Calculated properties

Ni₃Ga (space group Pm3̄m, No. 221) | PBE | volume per atom: 11.5 Å^3/atom
ordered Mg₀.₇₅Zn₀.₂₅S₀.₇₅Se₀.₂₅ (space group Pmm2, No. 25), -3% biaxial strain parallel to (001) | PBE | electron effective mass m*: 0.23 m_e
Sn2GeSe3 (space group P-3m1), -0.75% biaxial strain in the (0001) plane | rev-vdW-DF2 | energy relative to the unstrained structure: 0.787 meV atom⁻¹ | mean biaxial stress (tension positive): -0.624 GPa
Cu₂NiSn (space group Amm2, No. 38) | WC (remark: doubtful: it includes the strain energy of another functional's geometry) | formation energy from the elements: -0.05 eV per atom [experimental value: Cu2NiSn (alloy, Fm-3m): formation enthalpy = -56.39 kJ/mol (298 K, tin solution drop calorimetry)]
cadmium silicon phosphide (space group P3m1, No. 156) | rVV10 | ρ_calc: 3.735 g/cc | average nearest-neighbour interatomic distance: 2.325 Å | length of lattice vector a: 3.937 Å | length of lattice vector c: 6.706 Å | Cd-site bond length averaged over the 3 nearest neighbours: 2.498 Å [experimental value: CdSiP2 (chalcopyrite, I-42d): density = 4 g/cm³]
ordered BaZr₀.₅Ti₀.₅O₃ (space group P4/mmm, No. 123), -2.25% biaxial strain parallel to (001), zero out-of-plane strain | PBE | electron effective mass m*: 0.60 m_e
NbP (space group I41md) | r²SCAN | volume per atom: 16.1 Å^3/atom
ordered Mg₀.₁₂₅Zn₀.₈₇₅O (space group Amm2, No. 38) | PBEsol | computed minimum vertical band gap: 0.861 eV
CaCu5-type LaCo₅, +2% biaxial strain parallel to (0001) | PBE | length of lattice vector a: 5.137 Å | length of lattice vector c: 3.875 Å | ρ_calc: 8.132 g/cc | average nearest-neighbour interatomic distance: 2.527 Å | minimum first-shell coordination distance d_min of Co: 2.440 Å | maximum first-shell bond length around cobalt: 2.568 Å [experimental value: unstrained LaCo5 (P6/mmm): a = 5.105, c = 3.966 Å, density = 8.03 g/cm³ (approximate)]
Ba₂TiNbO₆ (space group P4/mmm, No. 123), -2% [100] uniaxial strain | SevenNet-0 (machine-learned potential) | volume per atom: 13.7 Å^3/atom
BaPtZnGa (space group R3m, No. 160) | PET-OMAD-S (machine-learned potential) | lowest Γ-point phonon frequency excluding acoustic modes (imaginary reported as negative): 56.26 1/cm
Tl2Se, sheet | r²SCAN | average nearest-neighbour interatomic distance: 3.024 Å | distance between the outermost atomic planes: 3.540 Å | length of lattice vector a: 4.247 Å | Se-site bond length averaged over the 6 nearest neighbours: 3.024 Å
Zr₂MoN₃ (space group P3̄m1, No. 164), -1% biaxial strain parallel to (0001) | PBEsol | electronic density of states near the Fermi level (within about 0.2 eV): 0.479 states/eV per atom | energy relative to the unstrained structure: 2.372 meV atom⁻¹ | mean biaxial stress (tension positive): -3.458 GPa
BaNi₂B₂O₇ (space group Cmcm, No. 63) | PBE+U | volume per atom: 12.6 Å^3/atom
ErFeB₄ (space group Pbam, No. 55) | PBE | formation energy from the elements: -0.64 eV per atom
fcc Ir (space group Fm-3m) | LDA | electronic density of states near the Fermi level (within about 0.2 eV): 0.882 states/eV per atom | Fermi-surface average of v_F: 8.156 10⁵ m/s | VRH shear modulus G: 249.9 GPa | Hill Young's modulus E_H: 622.0 GPa | C11: 669.6 GPa | C12: 274.4 GPa [experimental value: shear modulus = 209 GPa (polycrystal, 298 K), Young's modulus = 530 GPa (fcc, 298 K, annealed), C11 = 600 GPa (fcc, single crystal, 298 K), C12 = 242 GPa (fcc, 298 K)]